Simulation summary

formula  space group  system  method  volume [Å³ per atom]  measured
Li₂PbHfF₈  I4̄, no. 82  -  PBE0  12.6  -
Y₆SbO₁₂  R3̄, no. 148  -  r2SCAN meta-GGA  13.6  -
Ag3SbTe3  R3c  -  r²SCAN+rVV10  28.5  -
KCo₂P₂  I4/mmm, no. 139  -  r2SCAN meta-GGA  17.4  -
SrRuB  P4/nmm  -  vdW-DF3-opt2  23.3  -
MgHg2Te3  Imm2  -  r2SCAN meta-GGA  34.8  -
CSe₂  Cmce, no. 64  -  optB86b-vdW  28.0  -
LiSnN  P6₃mc, no. 186  -  HSE06+D3  14.0  -
Sr₃MoN₄  Pbca, no. 61  -  HSE06 hybrid DFT  18.4  volume 18.28 Å³/atom (diffraction)
NaNbO₂  P6₃/mmc, no. 194  -  r²SCAN+rVV10  10.8  volume 11.01 Å³/atom (diffraction)
RuCu2Zn5  I4/mmm  -  r2SCAN meta-GGA  12.9  -
3R-NbSe₂  R3m, no. 160  -  rev-vdW-DF2  21.8  volume 21.62 Å³/atom (diffraction)
SnTe₂  P3̄m1, no. 164  -  r²SCAN+rVV10  32.2  -
NOF  P2₁2₁2₁, no. 19  -  r²SCAN+rVV10  13.4  -
In₂HfS₃  P2₁/m, no. 11  -  r2SCAN meta-GGA  25.4  -
CaVO₂  R3̄m, no. 166  -  r2SCAN meta-GGA  11.5  -
CsCl-type CdO  -  -  PBE0  12.0  CdO (Fm-3m): volume 12.95 Å³/atom (diffraction)
SmMnSi₂  Cmcm, no. 63  -  r2SCAN meta-GGA  17.9  -
TmB₂C₂  P4/mbm, no. 127  -  r2SCAN meta-GGA  9.8  volume 9.86 Å³/atom (diffraction)
Sr3Ni2O5  Immm  -  r²SCAN+U+rVV10  13.4  -
TbZnSbO  P4/nmm, no. 129  -  r2SCAN meta-GGA  19.6  -
MgZnTi2O6  R3  -  r2SCAN meta-GGA  10.3  -
CsAu2Sn2  I4/mmm  -  r2SCAN meta-GGA  31.6  -
CrVO4  C2/m  -  r²SCAN+U  11.3  CrVO4 (Cmcm): volume 11.38 Å³/atom (diffraction)
Bi3SbTe2  C2/c  -  rev-vdW-DF2  33.0  -
CuZnScTe₃  C2/m, no. 12  -  r2SCAN meta-GGA  26.7  -
Ca3Rh7B2  R-3m  -  r2SCAN meta-GGA  15.6  -
Ta₅WSe₂  P4mm, no. 99  spin-unpolarized  r²SCAN+rVV10  18.5  -
BaGeO3  P63/mmc  -  r2SCAN meta-GGA  14.1  -
beta-HfB₂O₅  -  -  r²SCANh  8.4  -
MgAg₃Sn  Cmcm, no. 63  -  r2SCAN meta-GGA  18.9  -
Ta₂GaC MAX phase  -  -  r2SCAN meta-GGA  14.2  -